{"compound": "O3-NaCoO2", "space_group": "R-3m", "system": "at 20 GPa", "method": "PBE", "a-axis lattice constant [angstrom]": 2.840, "lattice parameter c [angstrom]": 14.81, "mass per unit volume [g/cm^3]": 5.486, "mean NN distance [angstrom]": 1.985, "minimum first-shell coordination distance d_min of O [angstrom]": 1.906, "distance from oxygen to the furthest atom in its first coordination sphere [angstrom]": 1.906, "experiment": "NaCoO2 (rhombohedral layered, R-3m) at ambient pressure: a = 2.888, c = 15.599 Å (300 K, hexagonal setting, powder XRD)"}
{"compound": "1T-PtSe2", "method": "PBE+D3(BJ)", "remark": "without LO-TO splitting", "top zone-centre optical mode [cm⁻¹]": 217}
{"compound": "SnPtS3Se", "space_group": "P3m1", "system": "-0.8% biaxial strain parallel to (0001)", "method": "PBE", "calculated minimum direct band gap [eV]": 1.353}
{"compound": "CoSi2", "space_group": "P6/mmm", "method": "PBEsol", "volume [A^3/atom]": 12, "experiment": "CoSi2 (Fm-3m): volume 12.87 Å³/atom (diffraction)"}
{"compound": "YNbO4", "space_group": "P-4m2", "method": "SevenNet-l3i5 (machine-learned potential)", "enthalpy of formation [eV atom⁻¹]": -2.8}
{"compound": "In2AlAs3", "space_group": "Imm2", "method": "PBE0@PBE", "calculated minimum direct band gap [eV]": 1.583}
{"compound": "GeSi2N4", "space_group": "Pm", "method": "PBE", "remark": "without LO-TO splitting", "top zone-centre optical mode [cm⁻¹]": 999}
{"compound": "YCrO3", "space_group": "R-3c", "system": "-1.5% biaxial strain parallel to (0001)", "method": "PBE", "volume [A^3/atom]": 11}
{"compound": "HfCoNiSi2", "space_group": "I-4m2", "system": "biaxially strained by -2.4% in the (001) plane, cell otherwise fixed", "method": "WC", "calculated VBM–CBM gap [eV]": 0.0}
{"compound": "Al2Mo", "space_group": "Fmmm", "method": "r2SCAN", "near-Fermi-level density of states (DOS, window half-width ≈ 0.2 eV) [states/eV per atom]": 0.528, "Fermi velocity averaged over the Fermi surface [10⁵ m/s]": 6.512}
{"compound": "Ga4TeSeS2", "system": "sheet, +2% biaxial strain in its plane", "method": "r2SCAN", "calculated minimum direct band gap [eV]": 1.804}
{"compound": "TiSiC2", "space_group": "R3m", "method": "PBEsol", "remark": "doubtful", "effective mass of electrons [m₀]": 0.77}
{"compound": "TiSnS4", "space_group": "P-3m1", "method": "LDA+SOC", "remark": "doubtful: the gap is so narrow that the bands may be crossed or inverted", "calculated VBM–CBM gap [eV]": 0.1}
{"compound": "PbCaHf2O6", "space_group": "P4/mmm", "method": "LDA", "calculated minimum direct band gap [eV]": 3.054}
{"compound": "In", "space_group": "R-3m", "method": "PBEsol", "calculated VBM–CBM gap [eV]": 0.0, "experiment": "In (I4/mmm): band gap 0 eV (a metal, no gap)"}
{"compound": "PdCoTe2Se2", "space_group": "P2/m", "method": "PBEsol", "mean Co-site bond distance (CN = 6) [angstrom]": 2.413}